DFT results

We ran r2SCAN on orthorhombic Al11Mo14B14 [Cmmm] and found that its average volume per atom is 11.4 Å3/atom.
We ran r2SCAN+rVV10 on orthorhombic Zn3MgTeS3 [Pmn21] and found that its average volume per atom is 22.2 Å3/atom.
When tetragonal Zr2Sm2O5SeS [I4mm] is calculated with r2SCAN, the average volume per atom is 17.5 Å3/atom.
When Ba6PdTi23O54 [Pm] is calculated with r2SCAN, the average volume per atom is 12.5 Å3/atom.
When tetragonal MgBaSb [I4/mmm] is calculated with r2SCAN+rVV10, the average volume per atom is 32.5 Å3/atom.
We ran r2SCAN+rVV10 on trigonal Bi3LaO9 [P-31m] and found that its average volume per atom is 15.4 Å3/atom.
We ran r2SCAN on LuBi2ScO8 [C2/c] and found that its average volume per atom is 12.8 Å3/atom.
We ran r2SCAN on hexagonal Ga2CuAgO4 [P-6m2] and found that its average volume per atom is 11.5 Å3/atom.
We ran r2SCAN on orthorhombic YSbB2F14 [C2221] and found that its average volume per atom is 16.9 Å3/atom.
We ran r2SCAN on orthorhombic Be2MnP2 [Pnnm] and found that its average volume per atom is 13.5 Å3/atom.
When cubic NbLa7 [Fm-3m] is calculated with LDA, the average volume per atom is 29.1 Å3/atom.
When orthorhombic InTlAgCa [Pnma] is calculated with r2SCAN, the average volume per atom is 24.8 Å3/atom.
We ran r2SCAN+rVV10 on monoclinic TaSe3 (tantalum triselenide) [P21/m] and found that its average volume per atom is 21.9 Å3/atom.
We ran r2SCANh on triclinic In8Cu16SrB7HSe31 [P1] and found that its average volume per atom is 20.8 Å3/atom.
When rhombohedral HfMnCu6Sb6F42 [R-3] is calculated with r2SCANh, the average volume per atom is 14.7 Å3/atom.
When Se5S [P1] is calculated with r2SCAN+rVV10, the average volume per atom is 26.6 Å3/atom.
When rhombohedral Lu4Ba3O9 [R32] is calculated with HSE06, the average volume per atom is 16.2 Å3/atom. Measurements on Lu4Ba3O9 (R3) find a volume of 16.24 Å³/atom (diffraction).
We ran r2SCAN on scheelite erbium orthovanadate and found that its average volume per atom is 11.5 Å3/atom. When ErVO4 (I41/amd) is measured, the volume is 13.17 Å³/atom (diffraction).
When tetragonal Cu8Tb3KSi8 [P4/mmm] is calculated with r2SCAN, the average volume per atom is 16.0 Å3/atom.
When Zn8SeS7 [P3m1] is calculated with r2SCAN+rVV10, the average volume per atom is 19.7 Å3/atom.
We ran r2SCAN on hexagonal Pt2B [P63/mmc] and found that its average volume per atom is 12.8 Å3/atom.
We ran r2SCAN on orthorhombic Sn3ZrO8 [Pmmm] and found that its average volume per atom is 12.3 Å3/atom.
We ran r2SCAN on monoclinic AlNa2CsO3 [C2/m] and found that its average volume per atom is 16.1 Å3/atom.
When tetragonal TaSc4Ge3 [I4/mcm] is calculated with PBEsol, the average volume per atom is 18.4 Å3/atom.
When rock-salt MgS [Fm-3m] is calculated with r2SCAN+rVV10, the average volume per atom is 17.5 Å3/atom. When MgS (Fm-3m) is measured, the volume is 17.61 Å³/atom (diffraction).
When rhombohedral Ta2HfN2 [R-3m] is calculated with r2SCAN, the average volume per atom is 12.7 Å3/atom.
When trigonal Zn3As2 (zinc arsenide) [P-3m1] is calculated with r2SCAN+rVV10, the average volume per atom is 18.1 Å3/atom. In the lab, Zn3As2 (Pn-3m) shows a volume of 19.61 Å³/atom (diffraction).
When tetragonal Ta4ScC4 [I4/m] is calculated with r2SCAN, the average volume per atom is 12.5 Å3/atom.
When Mn5CoN2 [Cmmm] is calculated with r2SCAN, the average volume per atom is 11.6 Å3/atom.
We ran r2SCAN on tetragonal BeHf2Ge3Se [P4/nmm] and found that its average volume per atom is 16.9 Å3/atom.
We ran r2SCAN+D4 on GaAlIr2Te8 [Cm] and found that its average volume per atom is 29.0 Å3/atom.
We ran r2SCAN on orthorhombic Pt6RhGe [Amm2] and found that its average volume per atom is 15.6 Å3/atom.